Calculated properties

Crystal, Symmetry, Case, Functional, Remark, Average volume per atom [Å³ per atom], observed
PtAu₂Zn, Cmm2, -, HISS, -, 15.9, -
HfVS₄, P2/m, -, HSE06+D3(BJ), -, 19.0, -
PdNiO₂, R3̄m, (0001)-plane biaxial strain: +1%, PBEsol, -, 10.6, -
Cd₂MnICl₅, Cm, -, rVV10, -, 26.7, -
CsYIn2I4Br2, P1, -, PBEsol, -, 44.3, -
PbHg₂ZnTe₄, Pmm2, -, mBEEF, -, 36.0, -
TaPd₆Sn, P4/mmm, -, r2SCAN, -, 15.6, -
LaNiAl3, I-4m2, -, r2SCAN, -, 19.5, -
MgScHf₂N, P4/mmm, -, LDA, -, 16.9, -
SrScIn, P4/nmm, -, r2SCAN, -, 32.4, -
Si₂Ge₃C, Imm2, -, SevenNet-l3i5 (machine-learned potential), doubtful: it relaxed to a cell whose proportions differ from the given one's by over 8%, 18.2, -
BiGaSO6, P312, -, r2SCAN, -, 11.3, -
Cs₂VI₃F, Immm, +3% [010] uniaxial strain, PET-OMat-S (machine-learned potential), -, 39.4, -
RuCu2Al3, P4/mmm, -, AM05, -, 13.0, -
AlSnS2, I4/mcm, -, HSE06, -, 24.0, -
InGa5BP7, R3m, -, PET-OMAD-S (machine-learned potential), -, 19.5, -
AsSBr, P2₁/m, -, PBEsol+D3, -, 24.0, -
Li2PbBr4, C2/m, -, rev-vdW-DF2, -, 29.4, -
Ag₄InBi₃Sb₄, Pm, -, PBEsol, -, 24.1, -
GaAl₄PN₄, P1, -, r2SCAN, -, 12.1, -
Cs₂HfCl₄Br₂, C2/m, (100)-plane biaxial strain: +1%, vdW-DF3-opt1, -, 31.0, -
CsScTe₂, R3m, -, r2SCAN, -, 36.4, -
NbAl₂, P6/mmm, -, LDA, -, 15.7, -
BaNiSn₃, I4mm, (001)-plane biaxial strain: -1%, PET-OMAD-S (machine-learned potential), -, 24.6, -
Ta₂CrRu, Fm3̄m, -, PBEsol, -, 14.9, -
Tl₂PbI₄, C2/m, -, HSE06, doubtful: it relaxed to a cell whose proportions differ from the given one's by over 8%, 47.5, -
vanadium, P6/mmm, -, PBEsol, -, 13.1, V (Im-3m): volume 13.72 Å³/atom (diffraction)
Al2PSb, R3m, -1.2% biaxial strain in the (0001) plane, PET-OMat-S (machine-learned potential), -, 24.9, -
Li₂CaPbBr₆, R3, -, r2SCAN, -, 29.0, -
Sn₂BiSbSe₅, Cm, -, PBEsol, -, 28.0, -
Nb₄N₅, I4/m, +0.75% [100] uniaxial strain, HSEsol, -, 10.9, unstrained Nb4N5 (I4/m): volume 11.28 Å³/atom (diffraction)
MgRuPdIn, F4̄3m, (111)-plane biaxial strain: -1.6%, r2SCAN, -, 15.6, -